[DFT-PBEsol] Pd5NiGe3 (space group Amm2), +2.4% uniaxial strain along [010]: volume = 14.3 Å3/atom
[DFT-PBE] ordered Zr₀.₇₅Ti₀.₂₅O₂ (space group I-42m, No. 121): volume = 11.3 Å3/atom
[PBE+D3(BJ)] ordered WS₀.₅Se₁.₅ (space group P-3m1, No. 164), P-3m1 order with 20% unlike pairs: volume = 19.2 Å3/atom
[MACE-MPA-0 (machine-learned potential)] CdZnSn2Sb4 (space group I-4), -3% uniaxial strain along [100]: volume = 33.8 Å3/atom
[DFT (LDA)] PbCdTe2 (space group R-3m), -0.75% biaxial strain in the (0001) plane: volume = 29.4 Å3/atom
[DFT-PBEsol] ordered PbZr₀.₅Ti₀.₅O₃ (space group P4mm, No. 99), -2.4% biaxial strain in the (110) plane: volume = 13.1 Å3/atom
[optB88-vdW] Sn₄PbSe₅ (space group I4/mmm, No. 139): volume = 29.2 Å3/atom
[DFT-PBEsol] B1 NaBr, +1.5% biaxial strain in the (001) plane: volume = 26.7 Å3/atom [experiment: unstrained NaBr (Fm-3m): volume = 26.65 Å³/atom (305 K, diffraction)]